Simulation summary

Compound	Space group	Case	experiment	Theory	Remark	Result
NiCu3Ag2	P-3m1, No. 164	+2% uniaxial strain along [0001]	-	OFR2	-	density of states N(E) averaged over approximately EF ± 0.2 eV 0.463 states/eV per atom; energy difference ΔE with respect to the unstrained lattice 2.917 meV/atom; σ (uniaxial, tension positive) 3.339 GPa
CuAl3As2Te2	P-4m2	-	-	r²SCAN	doubtful	low-frequency dielectric constant 10.3
anatase TiO2	I41/amd, No. 141	-	TiO2 (phase not stated): shear modulus 112 GPa, Debye temperature 760 K (calorimetric, low-temperature limit); TiO2 (rutile, P42/mnm): Poisson's ratio 0.29 (isotropic polycrystalline average), longitudinal speed of sound 9.21 km/s, transverse speed of sound 5.138 km/s (single crystal, 298 K, Hill average from single-crystal constants, ultrasonic pulse); TiO2 (tetragonal): Young's modulus 280 GPa	PET-OMAD-S (machine-learned potential)	-	G_Hill 54.18 GPa; E_Hill 148.5 GPa; ν_VRH 0.370; polycrystalline longitudinal sound velocity 8.193 km/s; transverse sound velocity vt of the polycrystalline aggregate 3.721 km/s; θD^el 556.6 K
CsHgBiBr3Cl3	P1, No. 1	-	-	MACE-MPA-0 (machine-learned potential)	-	G_Hill 2.68 GPa; E_Hill 6.76 GPa; ν_VRH 0.263; polycrystalline longitudinal sound velocity 1.467 km/s; transverse sound velocity vt of the polycrystalline aggregate 0.832 km/s; θD^el 78.98 K
SrBaAl2	Amm2, No. 38	-	-	PBEsol	-	resistivity ρ at 300 K 103.8 μΩ·cm
SrLaFe2O6	Fm-3m	-	-	r²SCAN	-	formation enthalpy -2.52 eV/atom
3R-AgInO2	-	-1% uniaxial strain along [11-20]	unstrained AgInO2 (3-layer polytype, R-3m): smallest direct gap 3.0 eV (powder, diffuse reflectance)	HSE06	-	theoretical minimum direct energy gap 2.524 eV; energy difference ΔE with respect to the unstrained lattice 0.682 meV/atom; σ (uniaxial, tension positive) -1.484 GPa
Ti2RuMoN2	Imm2, No. 44	-	-	TM	doubtful: it includes the strain energy of another functional's geometry	formation enthalpy -0.81 eV/atom
IrAsTe	P213, No. 198	-	-	r²SCAN	-	low-frequency dielectric constant 21.6
CsAuF6	R-3m	+1% biaxial strain in the (0001) plane, other dimensions held	unstrained CsAuF6 (R-3): highest zone-centre phonon 640 cm⁻¹ (powder, infrared absorption)	PET-MAD-S 1.6 (machine-learned potential)	without LO-TO splitting	highest optical phonon frequency at Γ 614 cm^-1
W3Rh5	Amm2, No. 38	-	-	HSE06	-	density of states N(E) averaged over approximately EF ± 0.2 eV 0.585 states/eV per atom; G_Hill 167.5 GPa; E_Hill 429.0 GPa; ν_VRH 0.281; polycrystalline longitudinal sound velocity 5.926 km/s; transverse sound velocity vt of the polycrystalline aggregate 3.273 km/s
Pt5S3Se5Te2	P3m1	at 8 GPa	-	optB86b-vdW	-	theoretical bandgap energy 0.00 eV
In2AlGaAs2Sb2	Pm	-3% biaxial strain in the (001) plane	-	PET-OMAD-S (machine-learned potential)	-	mean atomic volume 27.3 Å3/atom
TaNb2S6H3	Cm	-	-	r²SCAN+D3(BJ)+SOC	-	formation enthalpy -1.06 eV/atom
m-HfO2	-	-	static permittivity 17 (monoclinic)	r²SCAN	-	low-frequency dielectric constant 17.7
GaAl2P2N	Imm2, No. 44	-	-	LDA	-	effective mass of electrons 0.23 m0